Computed values

moctezumite (PbUTe2O8) was studied in DFT-HSE06, where its calculated bandgap energy equals 3.5 eV.
Within DFT-HSE06, Pu3Br3Cl5 (P-62m) is found to have a calculated bandgap energy of 0.2 eV.
CaLa2CoO6 (P-1) was studied in DFT-HSE06, where its calculated bandgap energy equals 3.1 eV.
Within DFT-HSE06, α-ZnP2 (P43212) is found to have a calculated bandgap energy of 2.1 eV. Experiment gives it a band gap of 2.1 eV (single crystal, indirect gap).
Within DFT-HSE06, ordered NiSb1.5As0.5 (Pm) is found to have a calculated bandgap energy of 0.0 eV.
RbLiInF5 (C2/c) was studied in DFT-HSE06, where its calculated bandgap energy equals 7.4 eV.
Cu2O(SeO3)2 (Pba2) was studied in DFT-HSE06, where its calculated bandgap energy equals 1.6 eV.
LiRuCl2F4 (P-42_1m) was studied in DFT-HSE06, where its calculated bandgap energy equals 2.2 eV.
Within DFT-HSE06, C9H20LiN3O2S (P-1) is found to have a calculated bandgap energy of 5.2 eV.
LaCe3Y2N6 (C2/m) was studied in DFT-HSE06, where its calculated bandgap energy equals 0.0 eV.
NbNi2Al5 (I4/mmm) was studied in DFT-r2SCAN, where its calculated bandgap energy equals 0.0 eV.
Within DFT-HSE06, C16H10N4O8Zn2 (P21/c) is found to have a calculated bandgap energy of 3.2 eV.
LiPd2Tl (I4/mmm) was studied in DFT-r2SCAN, where its calculated bandgap energy equals 0.0 eV.
CuInGa4Te8 (P-42m) was studied in DFT-HSE06, where its calculated bandgap energy equals 1.0 eV.
Within r2SCAN+U, CuCoCrO4 (P4_122) is found to have a calculated bandgap energy of 0.2 eV.
Rb4RhSbBr12 (P4/mmm) was studied in DFT-HSE06, where its calculated bandgap energy equals 0.4 eV.
Pt2Cu2Au (Cmmm) was studied in DFT-r2SCAN, where its calculated bandgap energy equals 0.0 eV.
Within DFT-HSE06, CdZn2AsI3 (Pm) is found to have a calculated bandgap energy of 2.3 eV.
Within DFT-HSE06, Sr4MnTi3O12 (Im-3m) is found to have a calculated bandgap energy of 3.0 eV.
Li3Ca2NbO6 (C2/m) was studied in DFT-HSE06, where its calculated bandgap energy equals 5.4 eV.
Within DFT-r2SCAN, SrNpO4 (C2/m) is found to have a calculated bandgap energy of 0.9 eV.
LaVFe11 (Imm2) was studied in DFT-r2SCAN, where its calculated bandgap energy equals 0.0 eV.
Ca4AgAuN2 (Amm2) was studied in DFT-HSE06, where its calculated bandgap energy equals 0.0 eV.
ordered RbNa0.5Li0.5O (Ibam) was studied in DFT-HSE06, where its calculated bandgap energy equals 4.0 eV.
Within DFT-HSE06, Ni3Mo2O8(TeO3) (C2/m) is found to have a calculated bandgap energy of 3.9 eV.
Within DFT-HSE06, WO2F2 (Cc) is found to have a calculated bandgap energy of 3.9 eV.
Li3Mg2NpO6 (C2/m) was studied in DFT-HSE06, where its calculated bandgap energy equals 3.2 eV.
C16H13BrN2O4S (P-1) was studied in DFT-HSE06, where its calculated bandgap energy equals 2.9 eV.
CsTe2O6 (R-3m) was studied in DFT-HSE06, where its calculated bandgap energy equals 1.5 eV. In the lab, CsTe2O6 (R-3m) shows a band gap of 1.36 eV (powder, diffuse reflectance).
Within DFT-HSE06, Mn2ScO4 (Imma) is found to have a calculated bandgap energy of 2.2 eV.
SnNb2F11 (Ibam) was studied in DFT-HSE06, where its calculated bandgap energy equals 0.0 eV.
Within DFT-HSE06, ordered Cs0.5K0.5CuI2 (I222) is found to have a calculated bandgap energy of 3.7 eV.